First-principles data

Calculations on AgMnIn4S8 (space group R3m) with DFT (r2SCAN) yield a total magnetic moment per atom of 0.3 μB/atom. With hybrid DFT (HSE06), we obtain for 2H-tungsten ditelluride a computed lowest direct bandgap of 1.36 eV, a computed fundamental gap including spin–orbit effects of 0.97 eV and a computed smallest direct gap including spin–orbit coupling (SOC) of 1.05 eV. In experiments on WTe2 (Pmn21), the band gap is 0.07 eV (nanostructure, 1 layer, micro-focus laser ARPES at 30-40 K). Calculations on Ba2MgIr4Si4 (space group Cmcm) with DFT (r2SCAN) yield a ΔH_f of -0.9 eV per atom. With DFT (r2SCAN), we obtain for NbCu2Zn (space group P4/mmm) a bandwidth of hyperbolic dispersion of 0.00 eV and an average interband ε₂ between 800 and 2500 nm of 30.